DFT results

GAM gives Lu2HfC2 [Immm] an average volume per atom of 17.2 A^3/atom.
PET-OMat-S+D3(BJ) (machine-learned potential) gives CdMgSSe [R3m, rhombohedral] (biaxial ε_∥ = +1.5%, (0001) plane) an average volume per atom of 25.8 A^3/atom.
r2SCAN meta-GGA predicts that B5N2P2Sb [R3m] has an average volume per atom of 10.6 A^3/atom.
PET-OMAD-S (machine-learned potential) predicts that Ru5W [P-62m, hexagonal] has an average volume per atom of 13.7 A^3/atom.
r2SCAN meta-GGA predicts that As4BeCdGe2 [I-4, tetragonal] has an average volume per atom of 22.5 A^3/atom.
r2SCAN meta-GGA gives Br2HK [R-3m, rhombohedral] (-2.4% uniaxial deformation along [1-100]) an average volume per atom of 36.2 A^3/atom.
r2SCAN meta-GGA predicts that Ca2O8Sn3 [C2/m, monoclinic] has an average volume per atom of 13.9 A^3/atom.
DFT (PBEsol) predicts that AuH2Li [R-3m, rhombohedral] has an average volume per atom of 10.1 A^3/atom.
rigid-ion Morse (force field) gives calcium oxide [P63/mmc, hexagonal] (biaxial ε_∥ = -0.75%, (0001) plane) an average volume per atom of 13.6 A^3/atom. In the lab, unstrained CaO (Fm-3m) shows a volume of 13.95 Å³/atom (298 K, diffraction).
DFT (PBEsol) predicts that Al3As3In2P2 [Imm2, orthorhombic] (pressurized to 4 GPa) has an average volume per atom of 22.6 A^3/atom.
DFT (PBEsol) gives Hf2NbIrO8 [Cmm2] an average volume per atom of 11.8 A^3/atom.
DFT (PBEsol) gives lithium rubidium sulfate [F-43m, cubic] an average volume per atom of 16.3 A^3/atom. As measured, RbLiSO4 (P21/c) has a volume of 15.06 Å³/atom (diffraction).